Calculated properties

r²SCAN+D3(BJ) run on Tl2O2ClBr (Pmm2), sheet, 2 layers finished: computed band gap = 1.0 eV
PET-OMat-S (machine-learned potential) run on rhombohedral GaIn3ScN5 (R3m) (remark: without LO-TO splitting) finished: highest zone-center phonon frequency = 637 cm⁻¹
rVV10 run on orthorhombic AuI (Cmme), S substituting for I, 1 in 16 (remark: doubtful: the moment doesn't fit the electron count, so bands are partly filled on this k-mesh) finished: net spin moment of the cell = 0.666 μB, largest spin moment on one atom = 0.273 μB
HSE run on hexagonal InPdBa (P-62m), (10-10) face, 13.4 Å film (remark: doubtful) finished: density of states within about 0.2 eV of the Fermi level = 0.451 states/eV per atom
rMS-RPBEl run on BaSrMg4 (F-43m), neutral Ba interstitial, 24-atom cell finished: density of states within about 0.4 eV of the Fermi level = 0.739 states/eV per atom
HSE run on SnClBr (Pnma), neutral Br vacancy, 24-atom cell, from the pure elements (remark: doubtful: it includes the strain energy of another functional's geometry) finished: formation energy = 2.7 eV
BEEF-vdW run on triclinic In6AsSb5 (P1), Cd substituting for In (site 3 of 6), 1 in 18 (remark: doubtful: it includes the strain energy of another functional's geometry) finished: substitution energy = 0.5 eV
r²SCAN+SOC run on tetragonal CuAgScY (P4mm) finished: density of states within about 0.2 eV of the Fermi level = 0.638 states/eV per atom, mean Fermi velocity = 4.231 10⁵ m/s
r²SCAN+D3(BJ) run on Sr2TeBr2 (R-3m), sheet, 2 layers finished: electron affinity = 2.8 eV
HSE run on cubic Al3Zr, (111) face, 4.7 Å film (remark: doubtful: it includes the strain energy of another functional's geometry) finished: surface energy = 1.4 J/m²
HISS+SOC run on Lu2ZrO5 (Cmcm), (001) surface, 5.4 Å film finished: computed band gap = 4.6 eV
SCAN+rVV10 run on orthorhombic CsCNSe (Pnma), (100) face, 8.1 Å film finished: computed band gap = 4.2 eV
r²SCAN+D3(BJ)-ATM run on monoclinic TaTiO4 (P2/c), (010) face, 11.3 Å film finished: electron affinity = 4.1 eV
HSE run on LuScCu2O2Se2 (P4mm), neutral H interstitial, 32-atom cell, from the pure elements (remark: doubtful: it includes the strain energy of another functional's geometry) finished: formation energy = 2.0 eV
HSE run on tetragonal Co4W2Nb5Ti (I4/mmm) finished: density of states within about 0.4 eV of the Fermi level = 0.480 states/eV per atom, spin polarisation near the Fermi level = 38.08 %, largest spin moment on one atom = 1.872 μB
r²SCAN run on tetragonal Ir2TiZr5 (P-4m2) finished: formation energy = -0.5 eV per atom
r²SCAN+rVV10 run on hexagonal CuMgP (P6_3mc), (10-10) face, 13.7 Å film finished: work function = 4.6 eV
BEEF-vdW run on D019 Fe3Ge (P6_3/mmc) finished: density of states within about 0.4 eV of the Fermi level = 0.745 states/eV per atom, spin polarisation near the Fermi level = -26.57 %, largest spin moment on one atom = 2.146 μB [measured: ordered moment = 2 μB (hexagonal kagome, Mn3Sn type, for Fe)]
HSE run on tetragonal LiNaPo (P4/nmm), P substituting for Po, 1 in 8 (remark: doubtful: it includes the strain energy of another functional's geometry) finished: substitution energy = 2.5 eV
GGA-PBEsol run on orthorhombic ZnSr2PAs (Cmc2_1) finished: transverse speed of sound in a polycrystal = 2.591 km/s, elastic Debye temperature = 291.4 K
HSE12+SOC run on tetragonal PtTiO4 (I4_1md), (100) face, 9.7 Å film (remark: doubtful: the k-points may have missed a band edge, or a crossing of bands) finished: computed smallest direct gap = 0.413 eV
r²SCAN+D3(BJ) run on monoclinic Ga5InTeS5 (Cm) finished: formation energy = -0.7 eV per atom
GGA-PBEsol run on hexagonal PtRu3 (P6_3/mmc), Mn substituting for Ru, 16.7% Mn finished: density of states within about 0.4 eV of the Fermi level = 1.014 states/eV per atom, spin polarisation near the Fermi level = 19.80 %, net spin moment of the cell = 1.826 μB, largest spin moment on one atom = 2.473 μB
WC run on trigonal CrTl2F6 (P-3m1) finished: computed band gap = 0.0 eV
r²SCAN run on Rh5CoAl4, (110) film, about 8 Å thick, with Ga for the outermost Al finished: density of states within about 0.2 eV of the Fermi level = 0.539 states/eV per atom, spin polarisation near the Fermi level = -17.73 %, largest spin moment on one atom = 2.317 μB
PET-OMAD-S (machine-learned potential) run on orthorhombic TaLaO4 finished: volume = 14 Å³ per atom [measured: volume = 13.61 Å³/atom (diffraction)]
r²SCAN run on rhombohedral ZnCu6 (R-3), Li substituting for Zn, 1 in 4 finished: density of states within about 0.4 eV of the Fermi level = 0.290 states/eV per atom
PET-OMat-S (machine-learned potential) run on orthorhombic Y2S2Te (Immm) finished: volume = 30 Å³ per atom
HSE06+D3(BJ) run on monoclinic VZrTe4 (P2/m), 2D form, 2 layers (remark: doubtful) finished: density of states within about 0.2 eV of the Fermi level = 0.240 states/eV per atom, spin polarisation near the Fermi level = 28.32 %
r²SCAN run on rhombohedral Ru3Ti2Sb2 (R3m), (11-20) face, 8.7 Å film finished: mean distance to the nearest neighbour = 2.554 Å, distance between the film's outermost nuclei = 7.002 Å, shortest distance between two atoms = 2.380 Å
HSE run on monoclinic Pt2Ca2SiGe (P2_1) finished: bulk modulus = 84 GPa
PBEsol+DMFT run on trigonal TcCoCl6 (P-31m) finished: largest lasting moment of a d shell in the paramagnet = 2.833 μB, largest instantaneous moment of a d shell = 2.972 μB